Computed values

ammonium azide ((NH4)(N3)) (Pmna, no. 53)
functional: r²SCAN+rVV10 shifted to the HSE06 gap
n∞: 1.76
ε_inf: 3.09
refractive index at a wavelength of 589 nm: 1.80
birefringence in the long-wavelength limit: 0.354
birefringence (λ = 589 nm): 0.388
V-number: 28
experimental value: refractive index 1.606 (powder, at 589 nm, middle principal value, grain immersion in white light)

tin(II) tetrachloroaluminate (Al2SnCl8) (C2/c, no. 15)
functional: r²SCAN+rVV10 shifted to the HSE06 gap
n∞: 1.79
ε_inf: 3.21
refractive index at a wavelength of 589 nm: 1.83
birefringence in the long-wavelength limit: 0.016
birefringence (λ = 589 nm): 0.018
V-number: 27

C14H6CuN7 (C2221, no. 20)
functional: r²SCAN+rVV10 shifted to the HSE06 gap
n∞: 1.82
ε_inf: 3.33
refractive index at a wavelength of 589 nm: 1.91
birefringence in the long-wavelength limit: 0.131
birefringence (λ = 589 nm): 0.126
V-number: 11

Cs2PdSe8 (I41/acd, no. 142)
functional: r²SCAN+rVV10 shifted to the HSE06 gap
n∞: 2.50
ε_inf: 6.25
refractive index at a wavelength of 589 nm: 2.89
birefringence in the long-wavelength limit: 0.228
birefringence (λ = 589 nm): 0.335
direct absorption onset at α = 1 μm⁻¹: 2.35 eV

β-trilead bis(orthophosphate)
functional: r²SCAN+rVV10 shifted to the HSE06 gap
n∞: 2.06
ε_inf: 4.24
refractive index at a wavelength of 589 nm: 2.11
birefringence in the long-wavelength limit: 0.022
birefringence (λ = 589 nm): 0.027
V-number: 32
experimental value: Pb3(PO4)2 (hexagonal): refractive index 1.95 (at 589 nm, single value for anisotropic crystal)

C8H8N2O (P-1, no. 2)
functional: r²SCAN+rVV10 shifted to the HSE06 gap
n∞: 1.82
ε_inf: 3.30
refractive index at a wavelength of 589 nm: 1.89
birefringence in the long-wavelength limit: 0.537
birefringence (λ = 589 nm): 0.643
V-number: 15

C11H11FO2 (P21, no. 4)
functional: r²SCAN+rVV10 shifted to the HSE06 gap
n∞: 1.71
ε_inf: 2.94
refractive index at a wavelength of 589 nm: 1.75
birefringence in the long-wavelength limit: 0.164
birefringence (λ = 589 nm): 0.181
V-number: 30

Sr6Te3Se2S (C2/m, no. 12)
functional: r²SCAN+rVV10 shifted to the HSE06 gap
n∞: 2.26
ε_inf: 5.10
refractive index at a wavelength of 589 nm: 2.40
birefringence in the long-wavelength limit: 0.006
birefringence (λ = 589 nm): 0.001
direct absorption onset at α = 1 μm⁻¹: 3.14 eV

MoBr2Cl (Pmmn)
functional: r²SCAN+U+rVV10 shifted to the HSE06 gap
n∞: 2.13
ε_inf: 4.54
refractive index at a wavelength of 589 nm: 2.25
birefringence in the long-wavelength limit: 0.205
birefringence (λ = 589 nm): 0.260
V-number: 12

PbInSeI (R3m, no. 160)
functional: r²SCAN+rVV10 shifted to the HSE06 gap
n∞: 3.26
ε_inf: 10.6
refractive index at a wavelength of 589 nm: 3.93
birefringence in the long-wavelength limit: 0.231
birefringence (λ = 589 nm): 0.386
direct absorption onset at α = 1 μm⁻¹: 1.50 eV

AuGaI3Br (P1, no. 1)
functional: r²SCAN+rVV10 shifted to the HSE06 gap
n∞: 2.11
ε_inf: 4.47
refractive index at a wavelength of 589 nm: 2.21
birefringence in the long-wavelength limit: 0.206
birefringence (λ = 589 nm): 0.225
V-number: 16

AgPbSbS3 (P21/c)
functional: r²SCAN shifted to the HSE06 gap
n∞: 3.00
ε_inf: 9.01
refractive index at a wavelength of 589 nm: 3.55
birefringence in the long-wavelength limit: 0.135
birefringence (λ = 589 nm): 0.241
direct absorption onset at α = 1 μm⁻¹: 2.17 eV

TlBiCl4 (C2/c, no. 15)
functional: r²SCAN shifted to the HSE06 gap + SOC
n∞: 2.06
ε_inf: 4.26
refractive index at a wavelength of 589 nm: 2.17
birefringence in the long-wavelength limit: 0.124
birefringence (λ = 589 nm): 0.145
V-number: 12

LaHgO2Cl (P21/m, no. 11)
functional: r²SCAN shifted to the HSE06 gap
n∞: 2.02
ε_inf: 4.08
refractive index at a wavelength of 589 nm: 2.07
birefringence in the long-wavelength limit: 0.143
birefringence (λ = 589 nm): 0.157
V-number: 31

Rb6ICl5 (C2/m, no. 12)
functional: r²SCAN+rVV10 shifted to the HSE06 gap
n∞: 1.58
ε_inf: 2.50
refractive index at a wavelength of 589 nm: 1.60
birefringence in the long-wavelength limit: 0.001
birefringence (λ = 589 nm): 0.001
V-number: 42

Ba8Sb5I (I-4)
functional: r²SCAN+rVV10 shifted to the HSE06 gap
n∞: 2.95
ε_inf: 8.72
refractive index at a wavelength of 589 nm: 4.29
birefringence in the long-wavelength limit: 0.063
birefringence (λ = 589 nm): 0.054
direct absorption onset at α = 1 μm⁻¹: 1.55 eV